Ti2Pt9In in P4/mmm, #123, W-for-Ti substitution, 1-in-4 replacement; HISS; density of states within about 0.4 eV of the Fermi level 0.243 states/eV per atom
ZrIrCuAl in F-43m, #216, (110) face, 8.9 Å thick film; DFT-LDA (remark: doubtful: it includes the strain energy of another functional's geometry); surface energy 2.07 J/m²
ZrTaC2 in R-3m, #166, neutral C-site vacancy (next to 6 Ta), simulation box of 32 atoms; r2SCAN+SOC; density of states within about 0.4 eV of the Fermi level 0.256 states/eV per atom
Ti6Ga2As in P-62m, #189, (10-10) face, 18.1 Å thick film; DFT (PBEsol); surface energy 2.31 J/m²
CaCdV2O7 in C2, #5; r2SCAN meta-GGA; electron effective mass 2.12 electron masses
orthorhombic ruthenium diboride, Zn-for-Ru substitution, 1-in-8 replacement; r2SCAN meta-GGA; substitution energy 3.27 eV
ZnGa2PoTe3 in Cm, #8; DFT (PBEsol); formation energy -0.27 eV per atom
Cd2Hg3Se2TeS2 in Pm; DFT (PBEsol); volume 28.4 Å³ per atom
Pd2AgSe4 in I4_1/amd, #141, Au-for-Ag substitution, 1-in-4 replacement; DFT (PBEsol); substitution energy 0.08 eV
V4In2CN in P-3m1, #164, O-for-N substitution, 1-in-4 replacement; r2SCAN+SOC; density of states within about 0.4 eV of the Fermi level 0.775 states/eV per atom
Cu2HfS2Se in C2/m, #12; MACE-MPA-0 (machine-learned potential) (remark: without LO-TO splitting); highest zone-center phonon 335 cm⁻¹
Ba2BiNbO6 in I4/m, #87; HSE06 hybrid DFT; computed widest gap near the Fermi level 3.283 eV; computed gap between filled and empty levels 3.283 eV; vs expt.: Ba2BiNbO6 (double perovskite, R-3): band gap = 2.8 eV (film, 300 K, UV-vis-NIR absorption)